Calculated properties

PBEsol+SOC run on Ba2SrRuO6 (space group R-3) finished: net magnetic moment = 0.20 μB per atom
rSCAN run on silver thiophosphate (space group Pmn21), [001], [010] shear strain component = +6.75% finished: calculated band gap = 1.47 eV [experimental value: unstrained Ag3PS4 (Pmn21): optical gap = 2.43 eV (at room temperature, by diffuse reflectance)]
r²SCAN run on BaCaAl4Se4Te4 (space group C222), +1.5% uniaxial strain along [010] finished: calculated smallest direct gap = 2.862 eV
v2-sregTM run on cubic perovskite sodium niobate, P = 4 GPa (remark: doubtful) finished: mean electron effective mass = 0.40 electron masses
r²SCAN run on AgSnTlS3 (silver tin thallium sulfide) (space group Cmcm), +1.6% (001) biaxial strain, out-of-plane dimension fixed finished: calculated smallest direct gap = 0.658 eV
HSE run on Pb3SeTe2 (space group Cmmm) finished: density of states within about 0.2 eV of the Fermi level = 0.261 states/eV per atom
r²SCAN run on CrRuIrGa (space group R3m), -1% uniaxial strain along [1-100] (remark: doubtful: the average over energy may be far from the value at the Fermi level itself, and can even change the other way) finished: density of states within about 0.4 eV of the Fermi level = 0.275 states/eV per atom
GGA-PBEsol run on BaLaNS (space group Pca21) finished: volume = 27.2 Å³ per atom